WC gives diamond cubic Si in No. 227 a volume of 20.4 Å³ per atom. Experiment gives it a volume of 20.02 Å³/atom (diffraction).
EAM (force field) predicts that CoNiCu2 in P4mm has a volume of 11.4 Å³ per atom.
PET-OMat-S (machine-learned potential) predicts that Mg7S6Se in No. 44 has a volume of 23.6 Å³ per atom.
non-SCC DFTB+LJ (tight binding) gives SiC7 in P-43m (+2% biaxial strain in the (001) plane) a volume of 7.5 Å³ per atom.
rev-vdW-DF2 gives Ge2BiSbTe5 in R3m (+1.6% biaxial strain in the (0001) plane) a volume of 31.8 Å³ per atom.
DFT-LDA gives ordered BaZr0.5Ti0.5O3 in No. 123 (at 16 GPa) a volume of 12.4 Å³ per atom.
MACE-MPA-0 (machine-learned potential) predicts that CuZr in Cm (+1.5% biaxial strain in the (010) plane) has a volume of 18.0 Å³ per atom.
SevenNet-l3i5 (machine-learned potential) predicts that Ba2SrTi3O9 in No. 38 has a volume of 13.2 Å³ per atom.
GGA-PBEsol gives ordered In0.5Ga0.5N in No. 115 (-3% biaxial strain in the (001) plane) a volume of 12.9 Å³ per atom.
SCAN gives YSc3AlN5 in No. 8 a volume of 11.6 Å³ per atom.
GGA-PBE predicts that LiPtO6Cl in No. 149 has a volume of 11.0 Å³ per atom.
GGA-PBE predicts that Na2LiS3 in No. 38 has a volume of 21.1 Å³ per atom.
rVV10 gives ordered Ga2Se0.5Te2.5 in No. 8 a volume of 28.8 Å³ per atom.
r²SCAN predicts that Hf2V2GeSi in P4mm has a volume of 16.1 Å³ per atom.
MACE-MPA-0 (machine-learned potential) gives BaSrRu2O6 in Imm2 a volume of 13.0 Å³ per atom.
GGA-PBEsol predicts that GeScSbSe4 in No. 119 has a volume of 24.2 Å³ per atom.
GGA-PBEsol predicts that ordered Ta0.5Nb0.5P in No. 7 (-1.5% biaxial strain in the (001) plane) has a volume of 15.3 Å³ per atom.
DFT-LDA gives Nb3V3Sn2 in No. 155 a volume of 16.2 Å³ per atom.
rev-vdW-DF2 gives tsumoite (BiTe) a volume of 34.9 Å³ per atom. Measurements on it find a volume of 33.89 Å³/atom (diffraction).
Stillinger-Weber (force field) gives ordered Cd0.8Hg0.2Se in No. 156 (P3m1 order with 10% unlike pairs) a volume of 27.8 Å³ per atom.
DFT-LDA gives ScBN2 in No. 187 a volume of 12.9 Å³ per atom.
PET-MAD-S 1.6 (machine-learned potential) gives ordered Cd0.6Zn0.4S0.6Se0.4 in No. 8 (+0.75% uniaxial strain along [001]) a volume of 24.2 Å³ per atom.
GGA-PBE predicts that ordered Hf0.5Zr0.5O2 in No. 65 (at 4 GPa) has a volume of 12.6 Å³ per atom.
GGA-PBE gives ordered Sn0.5Si0.5O2 in No. 109 a volume of 10.3 Å³ per atom.